Formula & Symmetry & Case & lab value & Functional & Volume [Å³ per atom] \\
\hline
W2Co3Al & Cmmm & - & - & PET-OMat-S (machine-learned potential) & 12.7 \\
Cu2ScAlSe4 & I-42m & - & - & PET-OMat-S (machine-learned potential) & 23.3 \\
In6AlAs7 & R3m & - & - & r2SCAN & 27.6 \\
ZrTaSi & Imma & - & - & LDA & 17.2 \\
Mg3Zn2Cu & Cmmm & - & - & r2SCAN & 16.5 \\
CsAlSe3 & Cc & +0.8% biaxial strain parallel to (001) & - & AM05 & 34.5 \\
InB3P2Sb2 & C2 & - & - & r²SCAN+rVV10 & 17.6 \\
Zr2AgAuZn2 & P-6m2 & at 5 GPa & - & HSE06 & 17.1 \\
ordered Sn0.125Ge0.125Si0.75 & Pmm2 & P = 4 GPa & - & PET-OMAD-S (machine-learned potential) & 20.9 \\
cubic rubidium magnesium chloride & - & -1% biaxial strain parallel to (110) & unstrained RbMgCl3 (P63/mmc): volume = 25.54 Å³/atom (diffraction) & HSE06 & 25.0 \\
Ag6Zn & C2/m & - & - & SG4 & 16.3 \\
In7P5Sb2 & R3m & - & - & r2SCAN & 28.3 \\